Simulation summary

Crystal & Symmetry & System & experiment & Theory & Result \\
\hline
LaZnPTe & R-3m & - & - & HSE06+D3(BJ) & calculated E$_g$^dir 0.592 eV \\
In$_2$GaAlO$_6$ & #8 & +1% biaxial strain in the (010) plane & - & SevenNet-0 (machine-learned potential) & mean atomic volume 12 Å^3/atom \\
K$_2$O$_8$IBr & #119 & - & - & DFT (PBEsol) & effective mass of electrons 0.72 m_0 \\
L12 Mn3Ge & Pm-3m & - & - & TM & mean atomic volume 12 Å^3/atom \\
ThTeF$_2$ & #59 & - & - & DFT (PBEsol) & mean atomic volume 19 Å^3/atom \\
Zr$_4$RuAu & #123 & - & - & DFT-LDA & density of states N(E) averaged over approximately E$_F$ ± 0.2 eV 0.636 states/eV per atom \\
CeIrSn$_3$ & #107 & - & - & DFT (r2SCAN) & magnetization M 0.2 μB per atom \\
MgHg$_2$Zn$_3$Te$_6$ & #156 & - & - & SevenNet-l3i5 (machine-learned potential) & mean atomic volume 33 Å^3/atom \\
Ag2InBi3 & Amm2 & +1.5% biaxial strain in the (001) plane & - & MGGAC & density of states N(E) averaged over approximately E$_F$ ± 0.2 eV 0.405 states/eV per atom \\
MgAg2TeSe4 & Imma & +1% biaxial strain in the (010) plane & - & DFT (r2SCAN) & cell parameter a 7.999 Å; lattice parameter b 7.940 Å; length of lattice vector c 11.38 Å; crystallographic density D$_x$ 6.280 g/cm3; ⟨d$_{NN}$⟩ 2.788 Å; minimum first-shell distance around Se 2.757 Å \\
SnGeBi4Se8 & - & sheet & - & HSE06+D3(BJ) & calculated E$_g$^dir 0.517 eV \\
Y$_4$Sb$_3$S & #25 & - & - & BEEF-vdW & mean atomic volume 29 Å^3/atom \\
MgY2Ag & Amm2 & - & - & DFT (PBEsol) & density of states N(E) averaged over approximately E$_F$ ± 0.2 eV 1.199 states/eV per atom; average v$_F$ 2.403 10⁵ m/s; energy relative to the P4/mmm phase 84.32 meV atom⁻¹ \\
NaIrS2 & P-3m1 & - & - & DFT (r2SCAN) & formation energy per atom -0.9 eV atom⁻¹ \\
AgFeO$_2$ & #194 & spins parallel & AgFeO2 (3-layer polytype, R-3m): optical gap 1.82 eV (powder, diffuse reflectance) & DFT (PBEsol) & calculated band gap 0.0 eV \\
NiAu$_3$In & #107 & +1% biaxial strain in the (100) plane & - & DFT (r2SCAN) & density of states N(E) averaged over approximately E$_F$ ± 0.2 eV 0.503 states/eV per atom; strain energy E$_s$ 0.295 meV atom⁻¹; mean in-plane normal stress in the tension-positive convention 0.343 GPa \\